NbBa2ScO6 [P4/mmm, tetragonal] (+4.5% biaxial strain in the (001) plane, other dimensions held) was studied in LDA, where its calculated direct band gap equals 0.694 eV.

Within PBE0@PBE, lithium indium oxide (LiInO2) [P6_3/mmc, hexagonal] (at 4 GPa) is found to have a calculated direct band gap of 4.077 eV.

AlInO3 [P6_3/mmc, hexagonal] was studied in PBE0, where its calculated direct band gap equals 4.817 eV.

GeBi2Sb2Te7 [P3m1, trigonal] (+1.5% biaxial strain in the (0001) plane) was studied in HSE06@PBE (remark: doubtful: the step to a band edge, which was taken from another method's bands, may not hold here), where its calculated direct band gap equals 0.367 eV.

ordered Mg0.5Zn0.5O [P3m1, trigonal] was studied in GW (G₀W₀@LDA), where its calculated direct band gap equals 3.703 eV. When Mg0.5Zn0.5O (alloy, P63mc) is measured, the band gap is 4.5 eV (film).

Within GW (G₀W₀@PBE), β-GaS [P63/mmc] (+4.5% biaxial strain in the (0001) plane) is found to have a calculated direct band gap of 1.579 eV. As measured, unstrained GaS (P63/mmc) has a smallest direct gap of 3.05 eV.

ordered W0.5Mo0.5S0.75Se1.25 [Pm, monoclinic] was studied in SCAN, where its calculated direct band gap equals 1.262 eV.

Within GW (G₀W₀@PBEsol), TiGeO4 [Cmmm, orthorhombic] (+1% biaxial strain in the (100) plane) is found to have a calculated direct band gap of 2.713 eV.